| compound | symmetry | theory | result | experiment |
|---|---|---|---|---|
| FeCo3Pt4Ni6 | Pm | EAM (force field) | G_Hill 57.10 GPa; isotropic Young's modulus in the Voigt–Reuss–Hill (VRH) scheme 154.9 GPa; Γ-point frequency of the computational cell's topmost phonon branch 291.2 1/cm; mixing energy relative to Co2Pt2Ni3 and Fe2Pt2Ni3 in the R-3m structure -1.622 meV per atom; ν_VRH 0.356; speed of sound (longitudinal, polycrystalline) 4.356 km/s | - |
| TaNbI6Br2 | C2 | rVV10 | G_Hill 9.72 GPa; isotropic Young's modulus in the Voigt–Reuss–Hill (VRH) scheme 25.07 GPa; Γ-point frequency of the computational cell's topmost phonon branch 239.3 1/cm; mixing energy relative to TaI3Br and NbI3Br in the C2/m structure -2.018 meV per atom; ν_VRH 0.290 | - |
| Pd4CoNi3Ge4 | I-42m | SevenNet-l3i5 (machine-learned potential) | G_Hill 32.24 GPa; isotropic Young's modulus in the Voigt–Reuss–Hill (VRH) scheme 90.91 GPa; Γ-point frequency of the computational cell's topmost phonon branch 295.5 1/cm; mixing energy relative to PdNiGe and PdCoGe in the P4/nmm structure -11.28 meV per atom; ν_VRH 0.410; speed of sound (longitudinal, polycrystalline) 4.723 km/s | - |
| InGaAl10Sb2As10 | Fmm2 | MACE-MPA-0 (machine-learned potential) | G_Hill 30.22 GPa; isotropic Young's modulus in the Voigt–Reuss–Hill (VRH) scheme 79.46 GPa; Γ-point frequency of the computational cell's topmost phonon branch 342.4 1/cm; mixing energy relative to InAl5SbAs5 and GaAl5SbAs5 in the Pmm2 structure 2.090 meV per atom; ν_VRH 0.315; Vickers hardness (empirical model) 4.563 GPa | - |
| Cs4CuAgAs2 | C2/m | PET-MAD-S 1.6 (machine-learned potential) | G_Hill 7.14 GPa; isotropic Young's modulus in the Voigt–Reuss–Hill (VRH) scheme 18.74 GPa; Γ-point frequency of the computational cell's topmost phonon branch 243.1 1/cm; mixing energy relative to Cs2AgAs and Cs2CuAs in the Cmcm structure 3.309 meV per atom; ν_VRH 0.311; speed of sound (longitudinal, polycrystalline) 2.305 km/s | - |
| Mg4Co3IrSn4 | I-42m | MACE-MPA-0 (machine-learned potential) | G_Hill 18.54 GPa; isotropic Young's modulus in the Voigt–Reuss–Hill (VRH) scheme 51.31 GPa; Γ-point frequency of the computational cell's topmost phonon branch 250.5 1/cm; mixing energy relative to MgCoSn and MgIrSn in the P4/nmm structure 1.074 meV per atom; ν_VRH 0.384 | - |
| wurtzite ZnO | P63mc | GGA-PBEsol | G_Hill 40.32 GPa; isotropic Young's modulus in the Voigt–Reuss–Hill (VRH) scheme 110.7 GPa; single-crystal elastic constant C11 201.9 GPa; single-crystal elastic constant C12 123.7 GPa; single-crystal elastic constant C13 109.2 GPa; single-crystal elastic constant C33 215.8 GPa | shear modulus 46.3 GPa (zincite, 298 K, isotropic average, constant electric field), Young's modulus 120 GPa (303 K), C11 209.7 GPa (single crystal), C12 121.1 GPa (single crystal), C13 106.1 GPa (hexagonal), C33 210.9 GPa (single crystal, 300 K) |
| PdCuAu3 | Cm | EAM (force field) | G_Hill 35.95 GPa; isotropic Young's modulus in the Voigt–Reuss–Hill (VRH) scheme 100.5 GPa; Γ-point frequency of the computational cell's topmost phonon branch 158.8 1/cm; mixing energy relative to PdCu4 and PdAu4 in the I4/m structure -61.45 meV per atom; ν_VRH 0.397; speed of sound (longitudinal, polycrystalline) 3.603 km/s | - |
| gamma′-gallium(II) selenide | - | r²SCAN+D3(BJ) | G_Hill 19.59 GPa; isotropic Young's modulus in the Voigt–Reuss–Hill (VRH) scheme 48.64 GPa; single-crystal elastic constant C11 99.65 GPa; single-crystal elastic constant C12 27.09 GPa; single-crystal elastic constant C13 9.60 GPa; single-crystal elastic constant C33 34.22 GPa | - |
| Bi4As4Se8TeS3 | Pm | MACE-MPA-0+D3(BJ) (machine-learned potential) | G_Hill 12.81 GPa; isotropic Young's modulus in the Voigt–Reuss–Hill (VRH) scheme 31.91 GPa; Γ-point frequency of the computational cell's topmost phonon branch 275.2 1/cm; mixing energy relative to BiAsSe2Te and BiAsSe2S in the R-3m structure 6.321 meV per atom; ν_VRH 0.246 | - |
| Ga2SiSe | I-42d | MACE-MPA-0 (machine-learned potential) | G_Hill 23.11 GPa; isotropic Young's modulus in the Voigt–Reuss–Hill (VRH) scheme 60.65 GPa; single-crystal elastic constant C11 77.69 GPa; single-crystal elastic constant C12 44.21 GPa; single-crystal elastic constant C13 42.12 GPa; single-crystal elastic constant C33 72.18 GPa | - |
| Co3Pt2Al | P4/mmm | EAM (force field) | G_Hill 57.70 GPa; isotropic Young's modulus in the Voigt–Reuss–Hill (VRH) scheme 155.5 GPa; single-crystal elastic constant C11 262.2 GPa; single-crystal elastic constant C12 103.5 GPa; single-crystal elastic constant C13 147.3 GPa; single-crystal elastic constant C33 207.6 GPa | - |
| Sb4Te4SeS3 | P1 | PET-OMAD-S+D3(BJ) (machine-learned potential) | G_Hill 17.89 GPa; isotropic Young's modulus in the Voigt–Reuss–Hill (VRH) scheme 47.06 GPa; Γ-point frequency of the computational cell's topmost phonon branch 303.9 1/cm; ν_VRH 0.315; speed of sound (longitudinal, polycrystalline) 3.231 km/s; shear sound speed (polycrystalline) 1.679 km/s | - |
| Sr2In2O5 | C2/m | GGA-PBEsol | G_Hill 48.96 GPa; isotropic Young's modulus in the Voigt–Reuss–Hill (VRH) scheme 129.5 GPa; ν_VRH 0.323; speed of sound (longitudinal, polycrystalline) 5.537 km/s; shear sound speed (polycrystalline) 2.834 km/s | - |
| MnRuIn2Sn2 | P42_12 | MACE-MPA-0 (machine-learned potential) | G_Hill 37.42 GPa; isotropic Young's modulus in the Voigt–Reuss–Hill (VRH) scheme 95.57 GPa; Γ-point frequency of the computational cell's topmost phonon branch 202.3 1/cm; mixing energy relative to RuInSn and MnInSn in the P4/mbm structure -29.27 meV per atom; ν_VRH 0.277; speed of sound (longitudinal, polycrystalline) 3.773 km/s | - |
| RhAsTe | P213 | BEEF-vdW | G_Hill 68.15 GPa; isotropic Young's modulus in the Voigt–Reuss–Hill (VRH) scheme 168.7 GPa; single-crystal elastic constant C11 227.6 GPa; single-crystal elastic constant C12 47.12 GPa; single-crystal elastic constant C44 56.41 GPa; ν_VRH 0.238 | - |